- Cd2SSe in P-4m2, ε_biax = -2.4% in the (001) plane, all other strains zero: WC computed band gap 0.70 eV
- Au-Cu-In compound Au2CuIn in P-6m2: revPBE computed band gap 0.00 eV
- 2H-SiC, at a pressure of 6 GPa: GW (G0W0@PBEsol) computed band gap 3.11 eV [expt.: SiC (2H, P63mc) at ambient pressure: band gap 3.2 eV]
- rorisite (CaFCl) in P4/nmm, at 4 GPa: DFT-PBE computed band gap 5.60 eV
- antiperovskite Na3OCl, ε_biax = +1% in the (001) plane: DFT-r2SCAN computed band gap 2.65 eV
- rutile SnO2, ε_biax = +3% in the (001) plane: revPBE+D3(BJ) (remark: doubtful: the gap is so narrow that the bands may be crossed or inverted) computed band gap 0.12 eV [expt.: unstrained SnO2 (P42/mnm): band gap 3.6 eV (bulk)]
- strontiofluorite (SrF2): HSE06@PBE computed band gap 9.10 eV
- Y2ScInN4 in P4mm: GW (G0W0@PBE) computed band gap 0.96 eV
- rock salt KBr: GW (G0W0@PBE) computed band gap 7.12 eV [expt.: band gap 7.4 eV (rock salt, mostly low-temperature values)]
- vacancy-ordered double perovskite Rb2SnCl6: r²SCANh computed band gap 3.81 eV [expt.: optical gap 4.42 eV (powder, diffuse reflectance)]
- In-Rh compound InRh in Pm-3m, at the lattice parameters of YRh: DFT-PBE computed band gap 0.00 eV
- In2Sn in Fm-3m: DFT-PBE computed band gap 0.00 eV
- HfSiC2 in P-4m2, at the lattice parameters of GeSiC2: DFT-PBE computed band gap 0.00 eV
- BaCd2P2 in P-3m1: HSE06@PBE computed band gap 1.50 eV [expt.: band gap 1.51 eV (extrapolated with Varshni's formula, for 0 K, by photoluminescence)]
- LaI in P63/mmc: DFT (LDA) computed band gap 0.00 eV
- wurtzite ZnS in P63mc, +2.25% biaxial strain in the (0001) plane, other dimensions held: DFT-r2SCAN computed band gap 2.61 eV [expt.: unstrained ZnS (2H, P63mc): band gap 3.91 eV (2 K, gap at Gamma)]